DFT results

compound	space group	case	method	V/N [Å3/atom]	measured
Li4Sr	P63/mmc	-2.4% uniaxial strain along [0001]	PET-OMat-S (machine-learned potential)	27.0	-
ordered Hg0.5Zn0.5Se0.5Te0.5	R3m	-	PBE+D3(BJ)	28.6	-
Ta3HfO8	Pmmm	-	SevenNet-l3i5 (machine-learned potential)	12.2	-
MnLi2N2	P-3m1	under uniaxial strain of +1.5% in the [1-100] direction	LAK	8.5	-
ordered Ba0.5Sr0.5TiO3	P4/mmm	-	PET-OMat-S (machine-learned potential)	12.7	-
Na2Ge2Se5	Cmcm	-2.4% uniaxial strain along [010]	DFT-PBEsol	26.9	unstrained Na2Ge2Se5 (Cmcm): volume = 27.66 Å³/atom (diffraction)
calcite-type InBO3	R-3c	-	DFT-PBE	11.0	volume = 10.36 Å³/atom (296 K, diffraction)
Re3WO12	Pmm2	under uniaxial strain of +0.8% in the [100] direction	rVV10	12.6	-